ScTiSb [I4/mmm, #139]; r2SCAN+rVV10; largest atomic moment: 0.77 μB; magnetisation: 0.00 T; size of the spin polarisation at Fermi level: 0.00 %; lead of parallel spins over the best other order: -17 meV per magnetic atom
In6ReO12 [R-3, #148]; DFT-r2SCAN; largest atomic moment: 0.43 μB; magnetisation: 0.00 T; lead of parallel spins over the best other order: -1 meV per magnetic atom
antiperovskite tetramanganese nitride; DFT-r2SCAN; largest atomic moment: 4.25 μB; magnetisation: 1.08 T; size of the spin polarisation at Fermi level: 18 %; lead of parallel spins over the best other order: -172.3 meV per magnetic atom; vs experiment: ordered moment 0.9 μB (for Mn, face-centre Mn site, antiparallel to corner Mn), saturation magnetisation 0.23 T (cubic, 298 K)
Cr3AlB4 [Pmmm, #47]; DFT-r2SCAN (remark: the magnetic order is undecided); largest atomic moment: 1.53 μB; magnetisation: 0.00 T; size of the spin polarisation at Fermi level: 0.00 %; lead of parallel spins over the best other order: -1 meV per magnetic atom
Mg2MnPd6 [P42/mnm, #136]; DFT-r2SCAN (remark: the magnetic order is undecided); largest atomic moment: 4.05 μB; magnetisation: 0.39 T; size of the spin polarisation at Fermi level: 7 %; lead of parallel spins over the best other order: 2 meV per magnetic atom
MnCrF5 [C2/c, #15]; r2SCAN+U (remark: the magnetic order is undecided); largest atomic moment: 4.18 μB; magnetisation: 1.03 T; lead of parallel spins over the best other order: 0.0 meV per magnetic atom
PdZrF6 [R-3, #148]; DFT-r2SCAN; largest atomic moment: 1.47 μB; magnetisation: 0.00 T; lead of parallel spins over the best other order: -6 meV per magnetic atom
ordered CoGa0.5Al0.5 [P4/mmm, #123]; DFT-r2SCAN; largest atomic moment: 0.64 μB; magnetisation: 0.00 T; size of the spin polarisation at Fermi level: 0.00 %; lead of parallel spins over the best other order: -34 meV per magnetic atom
GdFe2Ge2 [I4/mmm, #139]; DFT-r2SCAN (remark: the magnetic order is undecided); largest atomic moment: 7.07 μB; magnetisation: 1.71 T; size of the spin polarisation at Fermi level: 5 %; lead of parallel spins over the best other order: 3 meV per magnetic atom
Cu3CdO4 [Pm-3n, #223]; r2SCAN+U; largest atomic moment: 0.60 μB; magnetisation: 0.00 T; lead of parallel spins over the best other order: -70 meV per magnetic atom
GeV2O6 [P-1, #2]; r2SCAN+U (remark: the magnetic order is undecided); largest atomic moment: 0.81 μB; magnetisation: 0.25 T; lead of parallel spins over the best other order: 0.0 meV per magnetic atom
Ruddlesden-Popper Sr3Fe2O6; r2SCAN+U; largest atomic moment: 3.73 μB; magnetisation: 0.00 T; lead of parallel spins over the best other order: -203 meV per magnetic atom
CrP2O7 [P21]; DFT-r2SCAN; largest atomic moment: 1.71 μB; magnetisation: 0.19 T; lead of parallel spins over the best other order: 5 meV per magnetic atom
HfMoN2 [P63/mmc, #194]; DFT-HSE06; largest atomic moment: 0.66 μB; magnetisation: 0.27 T
Ca3Rh2Bi3 [P4/mmm, #123]; r2SCAN+rVV10 (remark: the magnetic order is undecided); largest atomic moment: 0.38 μB; magnetisation: 0.05 T; size of the spin polarisation at Fermi level: 49 %; lead of parallel spins over the best other order: 0.0 meV per magnetic atom
UMoO5 [Pcca]; r2SCAN+U; largest atomic moment: 0.89 μB; magnetisation: 0.00 T; lead of parallel spins over the best other order: -6 meV per magnetic atom
Ce3Ta2N6 [I4/mmm, #139]; DFT-r2SCAN (remark: the magnetic order is undecided); largest atomic moment: 0.91 μB; magnetisation: 0.22 T; size of the spin polarisation at Fermi level: 59 %; lead of parallel spins over the best other order: 1 meV per magnetic atom
Co4InAs3 [P-6m2]; r2SCAN+rVV10; largest atomic moment: 1.14 μB; magnetisation: 0.00 T; size of the spin polarisation at Fermi level: 0.00 %; lead of parallel spins over the best other order: -17 meV per magnetic atom
Ca6Bi3O [Cc, #9]; r2SCAN+rVV10 (remark: the magnetic order is undecided); largest atomic moment: 0.05 μB; magnetisation: 0.03 T; size of the spin polarisation at Fermi level: 56 %
Ca2LaFe2GaO8 [Pm, #6]; DFT-r2SCAN; largest atomic moment: 3.81 μB; magnetisation: 0.00 T; lead of parallel spins over the best other order: -179 meV per magnetic atom
hexagonal Sc3In [P63/mmc]; r2SCAN+rVV10; largest atomic moment: 0.46 μB; magnetisation: 0.24 T; size of the spin polarisation at Fermi level: 79 %; lead of parallel spins over the best other order: 12 meV per magnetic atom; vs experiment: ordered moment 0.045 μB (for Sc, zero-field magnetization extrapolated to T = 0), saturation moment per atom 0.0338 μB
Ni8Ir3 [C2/m]; DFT-r2SCAN (remark: the magnetic order is undecided); largest atomic moment: 0.89 μB; magnetisation: 0.62 T; size of the spin polarisation at Fermi level: 34 %; lead of parallel spins over the best other order: 1 meV per magnetic atom
DyFe2Ge2 [I4/mmm, #139]; DFT-r2SCAN (remark: 4f moments left out); largest atomic moment: 2.76 μB; magnetisation: 0.74 T; size of the spin polarisation at Fermi level: 4 %; lead of parallel spins over the best other order: 33 meV per magnetic atom; vs experiment: saturation moment per atom 2.04 μB (in a saturating field, along c, 2 K, SQUID magnetisation at 55 kOe)
Ca5CuO6 [C2/m, #12]; r2SCAN+U; largest atomic moment: 0.67 μB; magnetisation: 0.00 T; lead of parallel spins over the best other order: -1 meV per magnetic atom
YMn2Si2 [I4/mmm, #139]; DFT-r2SCAN; largest atomic moment: 2.37 μB; magnetisation: 0.00 T; size of the spin polarisation at Fermi level: 0.00 %; lead of parallel spins over the best other order: -28 meV per magnetic atom; vs experiment: ordered moment 2.4 μB (for Mn, 80 K, neutron powder diffraction)
Sr2Cu3O5 [Immm]; r2SCAN+U; largest atomic moment: 0.62 μB; magnetisation: 0.00 T
YV3Co3Sn6 [P6mm, #183]; DFT-r2SCAN (remark: the magnetic order is undecided); largest atomic moment: 1.50 μB; magnetisation: 0.00 T; size of the spin polarisation at Fermi level: 0.00 %; lead of parallel spins over the best other order: -2 meV per magnetic atom
Co2ZnSn [Fm-3m, #225]; r2SCAN+rVV10; largest atomic moment: 0.87 μB; magnetisation: 0.00 T; size of the spin polarisation at Fermi level: 0.00 %; lead of parallel spins over the best other order: -31 meV per magnetic atom
Ba2Mn2Bi2O [P63/mmc, #194]; r2SCAN+rVV10; largest atomic moment: 3.66 μB; magnetisation: 0.00 T; lead of parallel spins over the best other order: -97 meV per magnetic atom
HfTi2 [P6/mmm, #191]; DFT-r2SCAN; largest atomic moment: 0.71 μB; magnetisation: 0.00 T; size of the spin polarisation at Fermi level: 0.00 %; lead of parallel spins over the best other order: -15 meV per magnetic atom
LiBa2Pd [R3m, #160]; r2SCAN+rVV10 (remark: the magnetic order is undecided); largest atomic moment: 0.03 μB; magnetisation: 0.01 T; size of the spin polarisation at Fermi level: 21 %
TbFeAl [Amm2, #38]; DFT-r2SCAN (remark: 4f moments left out); largest atomic moment: 2.84 μB; magnetisation: 0.15 T; size of the spin polarisation at Fermi level: 4 %; lead of parallel spins over the best other order: -11 meV per magnetic atom; vs experiment: TbFeAl (MgZn2 type, P63/mmc): saturation moment per atom 2.15 μB